First-principles data

Task: estimate the WC result for Rb₂GeClBr₃ (space group Immm).
Answer: mean electron mass 0.16 m_e

Task: estimate the PBEsol result for Pt₂CoTi₃Si₃ (space group P3m1) (-2% equibiaxial strain in (0001)).
Answer: density of states within about 0.2 eV of the Fermi level 0.487 states/eV per atom, energy relative to the unstrained cell 8.504 meV/atom and mean in-plane stress, positive in tension -4.392 GPa

Q: What does PBEsol give for zinc blende ZnPo?
A: The energy of formation is -0.15 eV/atom.

Task: estimate the r2SCAN result for IrCuAl2 (space group Cmme) (at 6 GPa).
Answer: lattice constant a 5.025 Å, lattice constant b 7.978 Å, lattice constant c 5.150 Å, density 9.965 g/cm³, mean distance to the nearest neighbour 2.519 Å and shortest distance from Ir to its first shell of neighbours 2.533 Å
Experimentally, IrCuAl2 (Cmme) has a = 5.065 Å (X-ray powder diffraction, on the paper's own axes).